Calculated properties

cubic Hg2MnRh (Fm-3m, cubic), at 3 GPa
functional: PBE
mean density of states in a window of roughly ±0.2 eV centred on EF: 0.646 states/eV per atom
mean Fermi speed: 4.790 10⁵ m/s
spin polarization around the Fermi energy: -23.38 %
largest single-site spin moment (m_max): 3.748 μ_B

NiPd (P4/nmm)
functional: PBEsol
bulk modulus B: 210 GPa

SrBaRu2O6 (P4/mmm), -0.5% biaxial strain in the (001) plane
functional: MACE-MPA-0 (machine-learned potential)
strain-induced change in total energy: 0.438 meV per atom
average in-plane stress (σxx + σyy)/2 (tensile > 0): -1.088 GPa

La2ScAlO6 (Fm-3m)
functional: PBEsol
atomic volume: 12 Å^3/atom

akimotoite (MgO3Si) (R-3, rhombohedral), -2% uniaxial strain along [0001]
functional: rigid-ion Morse (force field)
strain-induced change in total energy: 3.864 meV per atom
uniaxial stress σ (positive in tension): -6.715 GPa

rock-salt AlN
functional: PBE0+D3(BJ)
calculated smallest valence-to-conduction band gap at the same k-point: 7.925 eV
observed: AlN (F-43m): smallest direct gap = 5.93 eV (film, spectroscopic ellipsometry)

trigonal MoTe4W (P-3m1, trigonal), +1.6% biaxial strain in the (0001) plane
functional: rev-vdW-DF2
remark: doubtful
strain-induced change in total energy: 5.852 meV per atom

tetragonal BeO4Te (I-4, tetragonal)
functional: GW (G0W0 from PBE)
calculated smallest valence-to-conduction band gap at the same k-point: 5.554 eV

rhombohedral Mg2O6TiZr (R3, rhombohedral)
functional: rigid-ion Morse (force field)
frequency of the lowest Γ-point optical mode (negative values denote imaginary frequencies): 207.3 cm-1

SiGe (Iba2), +1.2% biaxial strain in the (001) plane
functional: GFN1-xTB (tight binding)
mean density of states in a window of roughly ±0.2 eV centred on EF: 0.058 states/eV per atom
strain-induced change in total energy: 2.695 meV per atom
average in-plane stress (σxx + σyy)/2 (tensile > 0): 1.661 GPa

orthorhombic CNTaW (Pmn21, orthorhombic)
functional: PET-MAD-S 1.6 (machine-learned potential)
modulus of rigidity (Hill average): 193.7 GPa
modulus of elasticity (Hill average): 475.3 GPa

tetragonal AlInP2 (P-4m2, tetragonal), +1.6% uniaxial strain along [001]
functional: HSE06@PBE
calculated band gap Eg: 2.2 eV
observed: Al0.5In0.5P (alloy, F-43m): smallest direct gap = 2.69 eV (film, 5 K)

orthorhombic O9Pb3Ti2Zr (Pmm2, orthorhombic)
functional: r2SCAN
maximum first-shell O–neighbour separation r_max: 2.124 Å

monoclinic B2GaInN4 (Pm, monoclinic)
functional: MACE-MPA-0 (machine-learned potential)
frequency of the lowest Γ-point optical mode (negative values denote imaginary frequencies): 68.49 cm-1

trigonal N2RuW (P3m1, trigonal)
functional: PBEsol
frequency of the lowest Γ-point optical mode (negative values denote imaginary frequencies): 86.03 cm-1

monoclinic B7CCrV (Pm, monoclinic), +1.5% biaxial strain in the (001) plane
functional: AM05
atomic volume: 7 Å^3/atom

SiO2 (Ama2), -1% biaxial strain in the (100) plane
functional: MACE-MPA-0 (machine-learned potential)
atomic volume: 16 Å^3/atom
observed: unstrained SiO2 (P3221): volume = 12.56 Å³/atom (298 K, diffraction)

orthorhombic Hf7Si8Zr (Pmmm, orthorhombic), at 4 GPa
functional: r2SCAN
atomic volume: 17 Å^3/atom

tetragonal O6SnSrTi2 (P4mm, tetragonal)
functional: PBEsol
frequency of the lowest Γ-point optical mode (negative values denote imaginary frequencies): -100.4 cm-1
average high-frequency dielectric constant: 6.830
polarization-averaged long-wavelength refractive index: 2.614
birefringence (ne − no): -0.188

hexagonal MoN5W4 (P-6m2, hexagonal), +2% uniaxial strain along [0001]
functional: PBEsol
atomic volume: 10 Å^3/atom

hexagonal CaGa2 (P6/mmm, hexagonal)
functional: PBE+D3(BJ)
N(EF): 0.413 states/eV per atom
mean Fermi speed: 7.669 10⁵ m/s

FeCoNi2 (Pmm2)
functional: MACE-MPA-0 (machine-learned potential)
frequency of the lowest Γ-point optical mode (negative values denote imaginary frequencies): 140.4 cm-1

cubic LaAlO3 (Pm-3m), -1.5% uniaxial strain along [110]
functional: HSE06@PBE
calculated smallest valence-to-conduction band gap at the same k-point: 5.170 eV
observed: unstrained LaAlO3 (perovskite, R-3c): band gap = 5.6 eV

Li2SrTa2O7 (I4/mmm), +2.4% biaxial strain in the (001) plane, other dimensions held
functional: SevenNet-l3i5 (machine-learned potential)
frequency of the lowest Γ-point optical mode (negative values denote imaginary frequencies): -90.26 cm-1

WO3 (Pm-3m), +3% biaxial strain in the (001) plane
functional: LAK
remark: without LO-TO splitting
ω_max(Γ): 574 cm-1

cubic Br3CsHg (Pm-3m, cubic), -3% uniaxial strain along [111], other dimensions held
functional: PET-MAD-S 1.6 (machine-learned potential)
strain-induced change in total energy: 4.242 meV per atom
uniaxial stress σ (positive in tension): -1.342 GPa

tetragonal Cd3S5Zn2 (I4/mmm, tetragonal)
functional: PBEsol
D_calc: 5.717 g/cc
average nearest-neighbor distance: 2.580 Å
length of lattice vector a: 3.732 Å
lattice parameter c: 26.20 Å
average Cd-site bond length (6 nearest neighbors): 2.647 Å

tetragonal HgTe2Zn (P-4m2, tetragonal), -1.5% biaxial strain in the (110) plane
functional: PET-OMat-S (machine-learned potential)
frequency of the lowest Γ-point optical mode (negative values denote imaginary frequencies): 30.62 cm-1

trigonal H4Mg3O5 (P-3m1, trigonal), +2.4% uniaxial strain along [1-100]
functional: PBEsol+D3
me*: 0.41 m_e

C, sheet, -1.2% biaxial strain in its plane
functional: PBEsol
strain-induced change in total energy: 10.42 meV per atom
mean in-plane 2D stress (positive = tensile): -5.368 N/m

hexagonal NY (P63/mmc, hexagonal), started as NiAs type
functional: PET-MAD-S 1.6 (machine-learned potential)
atomic volume: 15 Å^3/atom
observed: NY (Fm-3m): volume = 14.65 Å³/atom (diffraction)

ScAlO3 perovskite (Pnma), +3% uniaxial strain along [001]
functional: PBEsol
remark: doubtful: the differences between the cells may be largely numerical noise or rounding
mh* (harmonic average over directions): 1.058 m_e